DFT results

PET-OMAD-S (machine-learned potential) predicts that Sr3PtAl2InPb2 in Amm2 has a lowest Γ-point phonon frequency excluding acoustic modes (imaginary reported as negative) of 59.55 cm-1.

SevenNet-l3i5 (machine-learned potential) predicts that C40 CrSi2 in P6_222 (-1% uniaxial strain along [0001]) has a lowest Γ-point phonon frequency excluding acoustic modes (imaginary reported as negative) of 117.5 cm-1.

PBEsol+D3 predicts that AsSeBr in P63mc has a ΔHf of -0.48 eV per atom.

GW (G₀W₀@r2SCAN) predicts that Be2Zn5S7 in R3m (+2% biaxial strain in the (0001) plane) has a calculated band gap of 3.94 eV.

PET-OMat-S (machine-learned potential) predicts that hexagonal Al3Co2W3 in P-62m has a lowest Γ-point phonon frequency excluding acoustic modes (imaginary reported as negative) of 91.03 cm-1.

In experiments on BaMgBiF (P4/nmm), a = 4.636, c = 9.86 Å (LaOAgS-type (1111) tetragonal, 293 K, powder XRD). HSE06 gives BaMgBiF in P4/nmm a lattice parameter a of 4.646 Å, a c-axis length of 9.980 Å, a crystal density of 6.006 g/cm3 and a mean nearest-neighbour distance of 2.816 Å.

r2SCAN gives cubic CrGeIr2 in Fm-3m a magnetic moment per atom of 1.00 μB per atom.

PBEsol+DMFT predicts that monoclinic Fe2Ta3Zr2 in C2/m (-2.4% biaxial strain in the (001) plane) has a calculated band gap of 0.00 eV.

PBEsol gives rhombohedral As3BIn4Sb2 in R3m (+1.5% biaxial strain in the (11-20) plane) an atomic volume of 27.9 Å3/atom.

PBEsol gives tetragonal Mn3PdTi4 in P4/mmm (-0.8% uniaxial strain along [110]) a N(E) within ~0.2 eV of EF of 0.701 states/eV per atom, a spin polarization near the Fermi level of -21.08 %, a max. atomic spin moment ms of 0.265 Bohr magnetons, a strain energy of 0.947 meV/atom and an applied uniaxial stress (σ > 0 for tension) of -2.320 GPa.

TASK predicts that rhombohedral BeMg3S2Se2 in R3m (-1.5% biaxial strain in the (10-10) plane) has an electron effective mass of 0.43 m0.

PBEsol gives trigonal Cl6InLuPb in P312 an atomic volume of 31.8 Å3/atom.

PBEsol predicts that cubic IrRe3 in Pm-3m has an atomic volume of 14.4 Å3/atom.

r2SCAN gives tetragonal AgCu3 in P4/nmm a lattice parameter a of 2.760 Å, a c-axis length of 13.62 Å, a crystal density of 9.557 g/cm3 and a mean nearest-neighbour distance of 2.538 Å.

vdW-DF-cx predicts that rhombohedral ordered Mg0.25Cd0.75S in R3m (remark: doubtful: it includes the strain energy of another functional's geometry) has a ΔHf of -0.91 eV per atom.

PET-OMat-S (machine-learned potential) predicts that tetragonal Fe3Mn2Ni3Pd2 in P4/mmm has a B0 of 166 GPa.

PBEsol gives orthorhombic FHMg in Ima2 a ΔHf of -1.87 eV per atom.

PBEsol gives monoclinic PbSeTeZn in P2/m an atomic volume of 25.5 Å3/atom.

HSE06 gives TaMoCo3Cu in R3m a magnetic moment per atom of 1.33 μB per atom.

r2SCAN predicts that tetragonal KLaTe4 in P4/nbm has an electron effective mass of 0.46 m0.

PBEsol predicts that Ag2AlBiO4 in P2/m has a Voigt–Reuss–Hill shear modulus of 36.81 GPa, an E_VRH of 100.4 GPa, a ν_VRH of 0.364, a speed of sound (longitudinal, polycrystalline) of 4.763 km/s and a transverse acoustic velocity vT in polycrystalline form of 2.203 km/s.

HSE06@PBE predicts that cubic MoRb4S4 in P-43m (+1.2% shear strain between [110] and [001]) has a max. atomic spin moment ms of 1.348 Bohr magnetons.

LDA gives C15H10O2 in P-1 a calculated minimum direct band gap of 1.567 eV.

evGW0@PBEsol gives KRuAlH6 in P312 a calculated minimum direct band gap of 3.620 eV.